hybrid DFT (HSE06) run on In2TeSe, two-dimensional (2D) nanosheet, isotropic in-plane strain of -1% finished: calculated bandgap energy = 2.11 eV
DFT-PBEsol run on bcc In finished: mean density of states in a window of roughly ±0.2 eV centred on E_F = 0.465 states/eV per atom, average band velocity magnitude at E_F = 14.96 10⁵ m/s, C11 = 43.08 GPa, C12 = 44.64 GPa, C44 = 11.63 GPa
DFT-PBEsol run on TiB [Pnma], +2.25% shear strain between [001] and [010] finished: average nearest-neighbor distance = 2.057 angstrom, min. B–1NN distance = 1.792 angstrom, longest B bond length in the first coordination shell = 1.818 angstrom
rVV10 run on Cu3GeO4 [Cm, #8], at the lattice parameters of Sn3GeO4 finished: net magnetic moment μ = 0.03 Bohr magnetons per atom
DFT-PBEsol run on TaNbP2 [Imm2], +1% uniaxial strain along [010], other dimensions held finished: lowest Γ-point phonon frequency excluding acoustic modes (imaginary reported as negative) = 159.9 1/cm
PBE+rVV10L run on Hf2TaS3Se3 [P3m1] (remark: doubtful: it includes the strain energy of another functional's geometry) finished: ΔE_f = -1.27 eV per atom
DFT-PBEsol run on eta-AuSn4 [Ccce, #68] finished: ΔE_f = -0.13 eV per atom [measured: AuSn4 (η, PtSn4 type, Aea2): formation enthalpy -39.5 kJ/mol]
DFT (LDA) run on KLiTaNbO6 [R3, #146] (remark: doubtful: it includes the strain energy of another functional's geometry) finished: ΔE_f = -2.88 eV per atom
PBEsol0 run on LiInSe2 [P-4m2, #115] finished: calculated bandgap energy = 2.58 eV [measured: LiInSe2 (Pna21): band gap 2.86 eV]
HSE06@PBE run on Ba2ZrSnO6 [P4/mmm], -2.4% biaxial strain in the (110) plane finished: calculated smallest direct gap = 5.863 eV [measured: unstrained BaZr0.5Sn0.5O3 (alloy, Pm-3m): band gap 4.2 eV (UV-vis diffuse reflectance at room temperature)]
DFT (LDA) run on CuGe2SnO5 [P3m1, #156], -0.75% [1-100] uniaxial strain finished: calculated bandgap energy = 0.00 eV
DFT-PBE run on MnFeNi6 [P4/mmm, #123], +1.6% (001) biaxial strain, out-of-plane dimension fixed finished: mean density of states in a window of roughly ±0.2 eV centred on E_F = 0.720 states/eV per atom, near-E_F spin polarization = -46.30 %, highest spin moment of any atom = 3.405 μB, strain energy per atom = 7.033 meV/atom, mean biaxial stress (tension positive) = 5.986 GPa
r²SCAN+rVV10 run on HS [F-43m, #216] finished: volumetric mass density = 2.610 g/cm3, average nearest-neighbor distance = 1.897 angstrom, lattice parameter a = 4.382 angstrom, shortest distance between hydrogen and a neighbouring atom = 1.897 angstrom
DFT (LDA) run on NaHNb2O6 [R3, #146] (remark: doubtful) finished: harmonic average of the effective mass of holes over crystal directions = 8.001 m_0
rVV10 run on MgO finished: volumetric mass density = 3.481 g/cm3, average nearest-neighbor distance = 2.126 angstrom, lattice parameter a = 4.252 angstrom, ⟨d_NN⟩ (Mg site, 4-fold coordination) = 2.126 angstrom [measured: density 3.58 g/cm³ (Irtran 5), a = 4.2 Å (rock salt, powder XRD)]
optB88-vdW run on h-BN [P63/mmc, #194], -1.5% [1-100] uniaxial strain finished: calculated bandgap energy = 3.61 eV [measured: unstrained BN (hexagonal, P63/mmc): band gap 6.4 eV (approximate)]
CHGNet 0.3.0 (machine-learned potential) run on Sc2GaAlN4 [Cm, #8], (001)-plane biaxial strain: -4.5% finished: volume = 10.5 Å³ per atom
PBE+D3 run on InGaS2 [P63mc, #186] finished: calculated smallest direct gap = 0.926 eV
DFT-PBEsol run on ZrC [P63mc, #186], initial space group P63mc, form 2 finished: calculated bandgap energy = 0.51 eV
DFT-PBE run on SnSi4C5 [R3m, #160] finished: lattice parameter a = 3.192 angstrom, cell length c = 39.45 angstrom, volumetric mass density = 4.165 g/cm3, average nearest-neighbor distance = 1.911 angstrom
DFT-PBEsol run on PdNiGeSi [Pm, #6], +0.8% [100] uniaxial strain finished: lattice parameter a = 5.503 angstrom, b lattice parameter = 3.399 angstrom, cell length c = 5.911 angstrom, volumetric mass density = 7.984 g/cm3, average nearest-neighbor distance = 2.356 angstrom, min. Ge–1NN distance = 2.387 angstrom
PW91 run on Ti2NbN3 [Immm], +2% biaxial strain in the (100) plane finished: volume = 10.4 Å³ per atom
HSE06@PBE run on SiGe5N8 [Pm, #6], (001)-plane biaxial strain: +1.5% finished: calculated bandgap energy = 3.79 eV
HSE06+D3(BJ) run on CdGeCl6, two-dimensional (2D) nanosheet finished: ionization potential (IP) = 8.76 eV